Simulation summary

hexagonal NiMnP in P-62m, #189, Se on the P site (next to 3 Mn and 6 Ni), dopant: Se, 11.1%
functional: DFT-PBEsol
lattice constant a: 5.815 Å
c-axis lattice parameter: 3.422 Å
doped-site bond distance d_avg, averaged over the 9 nearest neighbours: 2.345 Å
relative change in volume per atom: 1.718 %

tetragonal Al₃Rh in P4/mmm, #123, Ni on the Rh site, 1 in every 8 substituted
functional: DFT-PBE
lattice constant a: 2.832 Å
c-axis lattice parameter: 7.596 Å
doped-site bond distance d_avg, averaged over the 12 nearest neighbours: 2.646 Å
relative change in volume per atom: -0.816 %

tetragonal RuHfSr₂O₆ in I4/m, #87, N on the O site (4-fold site), dopant: N, 8.33%
functional: DFT-PBEsol
lattice constant a: 5.624 Å
c-axis lattice parameter: 8.041 Å
doped-site bond distance d_avg, averaged over the 2 nearest neighbours: 1.961 Å
relative change in volume per atom: 0.318 %

tetragonal Al₄Sb₂AsP in P-42m, #111, Cd on the Al site, 1 in every 16 substituted
functional: DFT-PBE
lattice constant a: 5.900 Å
c-axis lattice parameter: 6.020 Å
doped-site bond distance d_avg, averaged over the 4 nearest neighbours: 2.708 Å
relative change in volume per atom: 0.895 %

orthorhombic SiS2 in Ibam, P substituting for S, 1 in 24
functional: PBE+D3(BJ)
lattice constant a: 5.274 Å
b-axis lattice constant: 9.706 Å
c-axis lattice parameter: 5.526 Å
doped-site bond distance d_avg, averaged over the 2 nearest neighbours: 2.236 Å
relative change in volume per atom: -0.410 %

orthorhombic VMgLiO₄ in Cmcm, #63
functional: DFT-PBE
lattice constant a: 5.686 Å
b-axis lattice constant: 8.660 Å
c-axis lattice parameter: 6.283 Å
volumetric mass density: 3.139 g/cm³
⟨dNN⟩: 1.809 Å
average distance between Li and its 4 nearest neighbours: 2.028 Å
experimental value: a = 5.628, b = 8.612, c = 6.238 Å (293 K, diffraction, on the paper's own axes)

monoclinic Zr₂Hf₄C₃N₃ in Cm, #8
functional: DFT-r2SCAN
lattice constant a: 16.93 Å
b-axis lattice constant: 3.260 Å
c-axis lattice parameter: 5.649 Å

trigonal ordered Ge₀.₂₅Si₀.₇₅ in P3m1, #156, As on the Ge site, -1.5% (0001) epitaxial strain, dopant fraction 1/9
functional: DFT-PBE
lattice constant a: 3.844 Å
c-axis lattice parameter: 6.486 Å
doped-site bond distance d_avg, averaged over the 4 nearest neighbours: 2.434 Å
relative change in volume per atom: 0.116 %